NbMoCu$_{2}$Al$_{4}$ in C2, monoclinic by MACE-MPA-0 (machine-learned potential) -> volume 14.8 Å³ per atom
AgCu$_{2}$Al in P4/mmm, tetragonal by MACE-MPA-0 (machine-learned potential) -> volume 14.0 Å³ per atom
ordered Mo0.5W0.5IrCo2 in Amm2, #38 by r2SCAN meta-GGA (remark: doubtful) -> volume 12.7 Å³ per atom
Nb2Rh2GaBi in I-42d by DFT (PBEsol) -> volume 18.8 Å³ per atom
Al2GaP2As in I4mm by PET-OMAD-S (machine-learned potential) -> volume 16.8 Å³ per atom
NbW$_{2}$S$_{3}$Te$_{2}$Se in Cm, monoclinic by r²SCAN+D3(BJ) -> volume 21.5 Å³ per atom
C$_{18}$H$_{19}$Br$_{2}$FeN$_{6}$O$_{3}$S$_{2}$ in Cc, monoclinic by r²SCAN+rVV10 -> volume 11.1 Å³ per atom
Cl in Cmce, orthorhombic by HSE06+D3 -> volume 31.6 Å³ per atom; vs experimental value: volume = 28.86 Å³/atom (113 K, diffraction)
InGa3Al2N6 in C222 by r2SCAN meta-GGA -> volume 11.7 Å³ per atom
SbS in F-43m by r²SCAN+D3(BJ) -> volume 31.3 Å³ per atom
Ta$_{2}$WSiC$_{4}$ in P3m1, trigonal, (0001)-plane biaxial strain: +0.75% by PET-MAD-S 1.6 (machine-learned potential) -> volume 12.9 Å³ per atom
V$_{4}$Pd$_{3}$Pt in Fmm2, orthorhombic by MACE-MPA-0 (machine-learned potential) -> volume 14.3 Å³ per atom